Within HSE06, CsICl$_2$ (caesium dichloroiodide) (space group No. 166) is found to have an energy of mixing from CsCl3 and CsI3 in the R-3m structure of -185.3 meV/atom. RbK2OCl (space group P4/mbm) was studied in SevenNet-l3i5 (machine-learned potential), where its elastic constant C44 equals 8.96 GPa, its Poisson's ratio (Hill average) equals 0.234, its longitudinal speed of sound in a polycrystal equals 3.606 km/s, its transverse speed of sound in a polycrystal equals 2.124 km/s and its elastic Debye temperature equals 226.7 K. MgAgZn$_2$ (space group No. 65) was studied in LDA, where its density of states within about 0.2 eV of the Fermi level equals 0.294 states/eV per atom and its mean Fermi velocity equals 10.61 10⁵ m/s. L21 YPd$_2$In was studied in HSE06, where its volume equals 19.4 Å³/atom. BaCdGa$_2$Al (space group No. 119) was studied in r2SCAN, where its energy of formation equals -0.42 eV/atom. Within PBEsol, Al3B2As5 (space group Imm2) is found to have a calculated band gap of 0.37 eV. NaAgSeTe$_2$ (space group No. 15) was studied in r2SCAN, where its mean distance from Na to its 16 nearest neighbours equals 3.877 Å. Within PBEsol, BaSr2ZnSi2O8 (space group P-3m1) is found to have an energy of formation of -2.85 eV/atom. ScHfIr$_2$ (space group No. 139) was studied in PBEsol, where its energy of formation equals -0.95 eV/atom. ScPt$_2$Si$_2$ (space group No. 139) (lattice parameters set to ScNi$_2$Si$_2$ values) was studied in r2SCAN (remark: without LO-TO splitting), where its top optical phonon equals 757 cm-1. ordered Ga$_{0.5}$Al$_{0.5}$As$_{0.75}$Sb$_{0.25}$ (space group No. 160) was studied in r2SCAN, where its hole mass (harmonic mean over directions) equals 0.166 m_e. Y2PtCu (space group Amm2) was studied in HSE06, where its volume equals 22.1 Å³/atom. Within r2SCAN+D3(BJ)-ATM, Ru2Ga2Ge (space group P-3m1) is found to have an energy of formation of -0.22 eV/atom. Within r2SCAN+D3(BJ), 2H-tungsten(IV) selenide (space group No. 194) (+3.6% [11$\bar{2}$0]/[1$\bar{1}$00] shear strain) (remark: without LO-TO splitting) is found to have a top optical phonon of 311 cm-1. Experiment gives unstrained WSe2 (P63/mmc) a highest zone-centre phonon of 310 cm⁻¹ (resonant Raman scattering). Within r2SCAN+D3(BJ)-ATM, CuGaC$_4$N$_4$ (space group No. 215) is found to have a volume of 19.5 Å³/atom. NiAuSn$_2$ (space group No. 164) was studied in PET-OMat-S (machine-learned potential), where its energy of formation equals -0.23 eV/atom.